How well do first-principles methods describe LaCu2Si2 (I4/mmm)?

Lattice constant a: calculated: PBEsol 4.11 Å; r2SCAN 4.153 Å; PBE 4.163 Å | measured: 4.152 Å (ThCr2Si2 type, powder, 300 K, X-ray diffraction)
Band gap: calculated: r2SCAN 0.00 eV; PBE+SOC 0.00 eV; WC 0.00 eV; rev-vdW-DF2 0.00 eV; MS2 0.00 eV; r²SCAN+rVV10 0.00 eV; rSCAN 0.00 eV; revPBE 0.00 eV; PBE 0.00 eV; PBEsol 0.00 eV; LDA 0.00 eV; r²SCAN+D3(BJ) 0.00 eV; PW91 0.00 eV | measured: 0 eV (ThCr2Si2 type, a metal, no gap)
Debye temperature: calculated: r2SCAN 436 K | measured: 410 K (polycrystal, calorimetric, low-temperature specific heat by thermal relaxation)
Lattice constant c: calculated: r2SCAN 9.875 Å; PBE 9.946 Å; PBEsol 9.838 Å | measured: 9.932 Å (ThCr2Si2 type, powder, 300 K, X-ray diffraction)